Calculated properties

L10 iron palladium [P4/mmm] was studied in PBE, where its magnetic moment per atom equals 1.7 μ_B/atom. In experiments on FePd (alloy, Fm-3m), the saturation moment per atom is 1.685 μB (magnetic induction).
orthorhombic VCaO3 [Cmcm] was studied in PBEsol, where its magnetic moment per atom equals 0.2 μ_B/atom.
cubic lanthanum cobalt oxide was studied in LDA (remark: doubtful: the result may owe much to the strain of another method's geometry), where its magnetic moment per atom equals 0.3 μ_B/atom. In experiments on LaCoO3 (phase not stated), the saturation moment per atom is 0.12 μB (10 K, tensile-strained epitaxial film on LSAT(110), magnetization curve).
cubic NiBa2SbO6 [Fm-3m] was studied in PBE+U, where its magnetic moment per atom equals 0.3 μ_B/atom.
orthorhombic NiCo2Fe3 [Cmmm] was studied in PBEsol, where its magnetic moment per atom equals 2.1 μ_B/atom.
trigonal CoCuRu [P3m1] was studied in PBEsol, where its magnetic moment per atom equals 0.0 μ_B/atom.
trigonal PtSnVSe6 [P3m1] ([11-20] axis strained uniaxially by +1%) was studied in rev-vdW-DF2, where its magnetic moment per atom equals 0.1 μ_B/atom.
Cs6Mn2O7 [P21/c] was studied in r²SCAN, where its magnetic moment per atom equals 0.0 μ_B/atom.
Fe5Ni3 [C222] (+2% biaxial strain in the (001) plane, other dimensions held) was studied in LDA, where its magnetic moment per atom equals 1.9 μ_B/atom. Experimentally, unstrained Fe0.625Ni0.375 (alloy) has a saturation moment per atom of 1.914 μB (2 K, mean moment, mainly fcc).
rhombohedral nickel dibromide [R-3m] was studied in LDA (VWN), where its magnetic moment per atom equals 0.7 μ_B/atom.
Within PBEsol+U, a two-dimensional (2D) nanosheet of manganese dichloride is found to have a magnetic moment per atom of 1.7 μ_B/atom.
Within PBEsol, LiFeP2O7 [P21] (+3% biaxial strain in the (001) plane, other dimensions held) is found to have a magnetic moment per atom of 0.5 μ_B/atom.
Within r²SCAN, rhombohedral Fe2Rh3LiO8 [R3m] is found to have a magnetic moment per atom of 0.0 μ_B/atom.
Within PBEsol, orthorhombic copper manganese tin sulfide [Fmm2] is found to have a magnetic moment per atom of 0.0 μ_B/atom. When Cu2MnSnS4 (I-42m) is measured, the saturation moment per atom is 0.5875 μB (in a saturating field, 1.4 K, vibrating-sample magnetometry).
Within PBE+D3(BJ), hexagonal ReNbS4 [P-6m2] is found to have a magnetic moment per atom of 0.0 μ_B/atom.
Within PBEsol, hexagonal Sn6Mn6Sc [P6/mmm] (antiferromagnetic order between adjacent (10-11) planes) is found to have a magnetic moment per atom of 0.0 μ_B/atom.